formula & space group & system & method & remark & result & experimental value \\
\hline
BaIrIn2 & R3m & Sn substituting for In (site 2 of 2), 1 in 16 & r²SCAN & - & ΔE$_{sub}$ -0.3 eV & - \\
HgZn$_2$MgSTe$_3$ & Amm2, No. 38 & - & HSE & - & mean atomic volume 29 Å³/atom & - \\
MAX-phase GaTa$_2$C & - & Lu replacing Ta (Lu$_{Ta}$), 1-in-16 replacement & HSE & - & ΔE$_{sub}$ 0.1 eV & - \\
PtSnS$_2$Se$_2$ & Cm, No. 8 & two-dimensional structure, 2L & PET-MAD-S 1.6+D3(BJ) (machine-learned potential) & - & cleaving energy 0.4 J/m2 & - \\
Zn$_2$CdMgO$_4$ & I-4m2, No. 119 & - & HSE & doubtful & hole effective mass (harmonic mean over directions) 0.651 m0 & - \\
ordered In$_{0.5}$Ga$_{0.5}$N & P-4m2, No. 115 & - & HSE & - & theoretical maximum bandgap in the neighbourhood of the Fermi energy 1.357 eV; theoretical E$_{gap}$ (HOMO-LUMO) 1.357 eV & In0.5Ga0.5N (alloy, wurtzite, P63mc): band gap = 1.75 eV (film, 295 K, optical absorption) \\
CuGe$_2$P$_3$(010) slab & Cc, No. 9 & 17.0 Å thin film & WC & - & theoretical bandgap energy 0.0 eV & bulk CuGe2P3 (phase not stated): band gap = 0.9 eV (298 K) \\
Pd$_4$ScBa$_2$Sb$_3$ & C222, No. 21 & Rb replacing Ba (Rb$_{Ba}$), 1-in-6 replacement & PET-MAD-S 1.6 (machine-learned potential) & - & ΔE$_{sub}$ 1.9 eV & - \\
Sn$_2$InPd$_2$Au(10-10) slab & P-3m1, No. 164 & 11.9 Å thin film & HSE & - & electronic density of states near the Fermi level (within about 0.2 eV) 0.337 states/eV per atom & - \\
BiMnSe3 & P21/m & (010) surface, 5.5 Å film & r²SCAN & doubtful: it includes the strain energy of another functional's geometry & surface energy σ 0.3 J/m2 & - \\
ordered Ga$_{0.4}$Al$_{0.6}$N & C2/m, No. 12 & - & r²SCAN & - & cell parameter a 9.204 Å; b-axis lattice constant 4.110 Å; c-axis lattice parameter 6.505 Å & - \\
TaTi$_2$Ge$_6$(001) slab & C222, No. 21 & 20.2 Å thin film & rev-vdW-DF2 & doubtful: it includes the strain energy of another functional's geometry & surface energy σ 1.7 J/m2 & - \\
TiNi4 & I4/m & (110) surface, 15.9 Å film & HSE & - & theoretical bandgap energy 0.0 eV & - \\
CoFe$_7$ & I4/mmm, No. 139 & Ni replacing Fe (Ni$_{Fe}$) (site 1 of 3), 1-in-28 replacement & SevenNet-l3i5 (machine-learned potential) & - & ΔE$_{sub}$ 0.3 eV & - \\
In$_3$Se$_2$S & P3m1, No. 156 & P replacing Se (P$_{Se}$) (site 1 of 4), 1-in-12 replacement & DFT-LDA & doubtful & total magnetization of the cell 0.281 μB; highest spin moment of any atom 0.087 μB & - \\
Mn$_2$La$_2$O$_3$Se$_2$ & I4/mmm, No. 139 & - & GGA-PBEsol & not the ground state & mean atomic volume 17 Å³/atom & - \\
Cu$_2$Ba$_2$SSe$_2$ & C2/m, No. 12 & neutral S-on-Se antisite (S$_{Se}$), 28-atom supercell, elemental reference states & GGA-PBEsol & - & formation enthalpy -0.1 eV & - \\
Zn$_4$Cu$_4$Hf & I4/mmm, No. 139 & Li replacing Zn (Li$_{Zn}$), 1-in-12 replacement & SevenNet-l3i5 (machine-learned potential) & - & ΔE$_{sub}$ -0.1 eV & - \\
Ti4InSiC2 & P-6m2 & Ge substituting for C, 1 in 8 & r²SCAN & - & ΔE$_{sub}$ 3.9 eV & - \\
Zn$_3$K$_2$O$_4$ & C2/c, No. 15 & neutral Zn vacancy (V$_{Zn}$) (site 1 of 2), 36-atom supercell & EV93 & doubtful: the moment doesn't fit the electron count, so bands are partly filled on this k-mesh & total magnetization of the cell 1.875 μB; highest spin moment of any atom 0.159 μB & - \\
Al$_3$CuPt$_2$ & P-4m2, No. 115 & - & r²SCAN & - & electronic density of states near the Fermi level (within about 0.4 eV) 0.368 states/eV per atom & - \\
CsAuS & Cmcm & P substituting for S, 1 in 8 & TASK & - & total magnetization of the cell 0.999 μB; highest spin moment of any atom 0.320 μB & - \\
Sr$_3$AsSb(100) slab & Pmmn, No. 59 & 7.1 Å thin film & HSE & - & mean nearest-neighbour (NN) spacing 3.134 Å; extent of the slab's atomic coordinates along the surface normal 6.411 Å; shortest interatomic contact 3.037 Å & - \\
Co$_9$Nb$_2$Ta & P4/mmm, No. 123 & neutral Co-on-Ta antisite (Co$_{Ta}$), 48-atom supercell & GGA-PBEsol & - & electronic density of states near the Fermi level (within about 0.4 eV) 1.150 states/eV per atom; spin polarization around the Fermi energy -6.63 %; total magnetization of the cell 9.413 μB; highest spin moment of any atom 1.882 μB & - \\
InPd & C2/m, No. 12 & neutral In vacancy (V$_{In}$) (next to 6 Pd), 30-atom supercell & HSE & - & electronic density of states near the Fermi level (within about 0.4 eV) 0.326 states/eV per atom & - \\
Co2InSn2Pb & Cmmm & - & HSE & doubtful: it includes the strain energy of another functional's geometry & mixing energy relative to CoInSn and CoSnPb in the P4/mbm structure 0.327 meV per atom & - \\
Nb3Si2 & P4/mbm & Ga substituting for Nb (4-fold site), 1 in 18 & MACE-MPA-0 (machine-learned potential) & - & ΔE$_{sub}$ 1.7 eV & - \\
Ba3Hf2BiO9 & P-3 & Y substituting for Ba (site 2 of 2), 1 in 9 & optB88-vdW & doubtful: the average over energy may be far from the value at the Fermi level itself, and can even change the other way & electronic density of states near the Fermi level (within about 0.4 eV) 0.177 states/eV per atom & - \\
NbMoSi2C4 & P3m1 & P substituting for Si (site 1 of 2), 1 in 8 & r²SCAN & - & cell parameter a 3.138 Å; c-axis lattice parameter 11.16 Å; doped-site bond distance d$_{avg}$, averaged over the 4 nearest neighbours 1.825 Å; ΔV$_{atom}$/V$_{atom}$ -0.732 % & - \\
PdLaGe$_2$ & - & (001)-oriented film, ≈9 Å thick, La → Lu substitution at the outermost La sites & HSE & - & theoretical bandgap energy 0.0 eV & - \\
Al$_3$PtLa$_2$ & R-3m, No. 166 & Zn replacing Al (Zn$_{Al}$), 1-in-12 replacement & r²SCAN+SOC & - & electronic density of states near the Fermi level (within about 0.4 eV) 0.534 states/eV per atom & - \\
ZrNiAl-type SnPdLa(10-10) slab & - & 19.7 Å thin film & r²SCAN & - & surface energy σ 1.1 J/m2 & - \\